First-principles data

Tl$_2$OsBr$_6$ (space group #225)
functional: DFT-PBEsol
theoretical density: 6.964 g/cc
mean nearest-neighbour distance: 2.707 Å
unit-cell parameter a: 10.09 Å
average distance from the Tl site to its 12 nearest neighbors: 3.569 Å

ordered Hf$_{0.25}$Ti$_{0.25}$Zr$_{0.5}$O$_2$ (space group #121), +3% biaxial strain parallel to (100), zero out-of-plane strain
functional: DFT-PBEsol
direction-averaged hole mass m$_h$ (harmonic mean): 1.753 m_0
strain energy E$_s$: 24.44 meV atom⁻¹
average in-plane stress (tensile positive): 11.41 GPa

BaCdF$_4$ (space group #123)
functional: DFT-PBE
remark: doubtful
frequency of the lowest Γ-point optical mode (negative values denote imaginary frequencies): 67.26 cm⁻¹

ordered Ti$_{0.5}$Hf$_{0.5}$C (space group #123)
functional: MACE-MPA-0 (machine-learned potential)
enthalpy of formation: -0.89 eV per atom

ZrTi$_2$CoSi$_4$ (space group #6)
functional: revPBE
cell volume per atom: 15.6 Å^3/atom

Y3Sc4GaN8 (space group Pmmm), -2% uniaxial strain along [100]
functional: DFT-PBEsol
strain energy E$_s$: 5.209 meV atom⁻¹
stress along the uniaxial loading direction (positive for tension): -6.893 GPa

NbTa$_5$IrPt (space group #25), under biaxial strain of +1% in the (100) plane
functional: DFT-r2SCAN
cell volume per atom: 17.4 Å^3/atom

SnSi3C2Ge2 (space group Pmm2), +2.4% biaxial strain in the (001) plane, other dimensions held
functional: rSCAN
DOS within ~0.2 eV of E$_F$: 0.254 states/eV per atom

HgZn5S6 (space group Pm)
functional: PET-OMat-S (machine-learned potential)
G$_{VRH}$: 29.81 GPa
isotropic Young's modulus in the Voigt–Reuss–Hill (VRH) scheme: 77.58 GPa
isotropic Poisson ratio (VRH): 0.301
longitudinal wave velocity of the polycrystalline aggregate: 4.724 km/s
aggregate shear-wave velocity V$_S$: 2.519 km/s
Debye temperature Θ$_D$ from the average sound velocity: 302.7 K

ordered WGe$_{0.25}$Si$_{1.75}$ (space group #38), P = 8 GPa
functional: DFT-PBEsol
cell volume per atom: 13.1 Å^3/atom

Hf$_2$Sn$_3$O$_{10}$ (space group #65), at the lattice parameters of Ti$_2$Sn$_3$O$_{10}$
functional: DFT-HSE06
computed lowest direct band-gap energy E$_{dir}$: 4.667 eV

WMo$_2$S$_4$Se$_2$ (space group #156), uniaxially strained by +1.5% along [1$\bar{1}$00]
functional: GFN1-xTB (tight binding)
remark: doubtful: it relaxed to a cell whose proportions differ from the given one's by over 8%
computed lowest direct band-gap energy E$_{dir}$: 0.512 eV

HgPbSSe (space group #156)
functional: DFT-PBEsol
cell volume per atom: 31.7 Å^3/atom

Ca$_2$AsH (space group #187), P = 6 GPa
functional: DFT-PBEsol
direction-averaged hole mass m$_h$ (harmonic mean): 0.990 m_0

Sn$_3$BiSb$_5$Te$_{12}$, freestanding sheet
functional: DFT-r2SCAN
enthalpy of formation: -0.17 eV per atom

ordered Ta$_{0.5}$Nb$_{0.5}$Se$_4$ (space group #89)
functional: DFT-r2SCAN
DOS within ~0.2 eV of E$_F$: 0.241 states/eV per atom

W3Hf2Si10 (space group C2/m)
functional: DFT-PBE
DOS within ~0.4 eV of E$_F$: 0.268 states/eV per atom

TiMoS$_4$ (space group #187)
functional: rSCAN
remark: doubtful: it includes the strain energy of another functional's geometry
enthalpy of formation: -1.14 eV per atom

Cd3Hg3Be5ZnS12 (space group P31m), -4.5% biaxial strain in the (0001) plane
functional: DFT-PBE
cell volume per atom: 19.2 Å^3/atom

Sb2TiAlO6 (space group I4/m), at 12 GPa
functional: DFT (LDA)
unit-cell parameter a: 5.173 Å
c lattice constant: 7.645 Å
theoretical density: 6.727 g/cc
mean nearest-neighbour distance: 1.963 Å
average distance from the Sb site to its 8 nearest neighbors: 2.468 Å

rock-salt YBi
functional: DFT-PBEsol
C44: 20.93 GPa
melting point: 1948 K
isotropic Poisson ratio (VRH): 0.262
longitudinal wave velocity of the polycrystalline aggregate: 3.582 km/s
aggregate shear-wave velocity V$_S$: 2.034 km/s
Debye temperature Θ$_D$ from the average sound velocity: 215.8 K
experiment: melting point = 2293 K

HfSiO4 (space group P21/c)
functional: DFT-PBE
theoretical density: 7.309 g/cc
mean nearest-neighbour distance: 1.840 Å
unit-cell parameter a: 5.354 Å
b lattice parameter: 4.601 Å
c lattice constant: 5.345 Å
angle between the a and c axes of the conventional cell: 111.0 °
experiment: HfSiO4 (hafnon, zircon type, I41/amd): density = 6.976 g/cm³ (from X-ray cell)

SnMgGe$_2$N$_4$ (space group #8), under biaxial strain of -1.2% in the (001) plane
functional: DFT-PBEsol
direction-averaged hole mass m$_h$ (harmonic mean): 0.784 m_0
strain energy E$_s$: 2.754 meV atom⁻¹
average in-plane stress (tensile positive): -2.632 GPa

PbSiAs2 (space group R3m), -1.5% biaxial strain in the (0001) plane
functional: PBE+D3(BJ)
relative change in the (0001) interplanar spacing: 0.357 %